{"formula": "LaTaO₄", "sg": "Cmc2₁", "case": "sheared by +1.5% between the [100] and [010] axes", "xc": "PET-OMAD-S+D3(BJ) (machine-learned potential)", "strain energy Es [meV/atom]": 0.490, "tangential stress [GPa]": 0.750}
{"formula": "Sr2V2Ir4Ge3", "sg": "Cmcm", "xc": "DFT-PBE", "highest spin moment of any atom [Bohr magnetons]": 0.000}
{"formula": "Ta₃VO₈", "sg": "Immm", "case": "under 20 GPa", "xc": "AM05", "calculated band-gap energy [eV]": 0.0}
{"formula": "hexagonal-diamond Ge", "sg": "P6₃/mmc", "xc": "SevenNet-l3i5 (machine-learned potential)", "frequency of the lowest Γ-point optical mode (negative values denote imaginary frequencies) [cm^-1]": 65.70}
{"formula": "SnSi₂O₆", "sg": "C2", "xc": "DFT-PBE", "mean atomic volume [Å³/atom]": 15}
{"formula": "Ti₃Pt₃GeSi₂", "sg": "P6̄2m", "xc": "DFT-r2SCAN", "calculated band-gap energy [eV]": 0.0}
{"formula": "Hf₃Sn₃N₈", "sg": "R3̄m", "xc": "DFT-PBEsol", "mean atomic volume [Å³/atom]": 13}
{"formula": "VNbC₂", "sg": "P6̄m2", "xc": "WC", "D(E) averaged from about 0.2 eV below to about 0.2 eV above EF [states/eV per atom]": 0.822, "avg. Fermi velocity vF [10⁵ m/s]": 2.824, "spin polarization near the Fermi level [%]": 1.59, "highest spin moment of any atom [Bohr magnetons]": 0.423}
{"formula": "WC-type MoP", "xc": "SCAN", "mean atomic volume [Å³/atom]": 14, "experiment": "volume 14.35 Å³/atom (diffraction)"}
{"formula": "Cu₂V₂O₇", "sg": "C2/m", "xc": "PET-OMat-S (machine-learned potential)", "remark": "without LO-TO splitting", "highest-frequency Γ mode without LO–TO splitting [cm^-1]": 881}
{"formula": "Co4SiGe3", "sg": "R3", "case": "+3% biaxial strain in the (0001) plane", "xc": "DFT-PBEsol", "calculated band-gap energy [eV]": 0.0}
{"formula": "RhCo₃", "sg": "Pm3̄m", "xc": "DFT-PBE", "elastic constant C12 [GPa]": 163.8, "elastic constant C44 [GPa]": 137.6, "highest spin moment of any atom [Bohr magnetons]": 1.758, "ν_VRH": 0.296, "polycrystalline longitudinal sound velocity [km s⁻¹]": 5.757, "shear sound speed (polycrystalline) [km s⁻¹]": 3.096}